1. rhombohedral InGaPAs (R3m): PBEsol volume 24.0 Å³ per atom
2. tetragonal Mo3B2 (P4/mbm): HSE06 density of states within about 0.2 eV of the Fermi level 0.409 states/eV per atom
3. hexagonal SnCdSe2 (P6_3mc): HSE06 calculated band gap 0.69 eV
4. CsI2 (C2/m), -2% biaxial strain in the (100) plane: PET-OMAD-S (machine-learned potential) volume 49.9 Å³ per atom
5. tetragonal Ca2GeSiN4 (I-4): PBEsol static dielectric constant 15.2
6. cubic Cs3SeO4H (P-43m): r2SCAN+D4 mean electronic relative permittivity 2.595, long-wavelength refractive index (mean over directions) 1.611, birefringence (extraordinary less ordinary index) 0.000
7. trigonal TlGa3Al2P6 (P3m1): WC electron effective mass 0.17 electron masses
8. trigonal ZnTiTeO6 (P312): r2SCAN density 5.586 g/cm³, mean distance to the nearest neighbour 1.957 Å, lattice constant a 5.079 Å, lattice constant c 4.483 Å, mean distance from the Zn site to its 6 nearest neighbours 2.164 Å
9. monoclinic bismuth tetratitanate (Bi2Ti4O11) (C2/m), under uniaxial strain of +1% in the [010] direction: r2SCAN volume 12.2 Å³ per atom; vs expt.: unstrained Bi2Ti4O11 (C2/m): volume = 12.24 Å³/atom (diffraction)
10. cubic VIr3 (Pm-3m): PBEsol volume 13.7 Å³ per atom; vs expt.: volume = 13.85 Å³/atom (diffraction)
11. tetragonal CaAuSi (P4/nmm): MACE-MPA-0 (machine-learned potential) volume 22.1 Å³ per atom
12. tetragonal Ti4IrAg (P4/mmm): PBEsol (remark: without LO-TO splitting) highest zone-center phonon 343 cm⁻¹
13. Cd4Zn3S5Te2 (R3m): WC (remark: doubtful: it includes the strain energy of another functional's geometry) formation energy -0.55 eV per atom
14. orthorhombic Ga5As4Sb (Imm2): PET-OMAD-S (machine-learned potential) bulk modulus 60 GPa
15. PtZn2 (P-3m1): PBEsol density of states within about 0.2 eV of the Fermi level 0.403 states/eV per atom, mean Fermi velocity 7.993 10⁵ m/s
16. triclinic Cs2S2O5 (P1): SevenNet-l3i5 (machine-learned potential) volume 25.1 Å³ per atom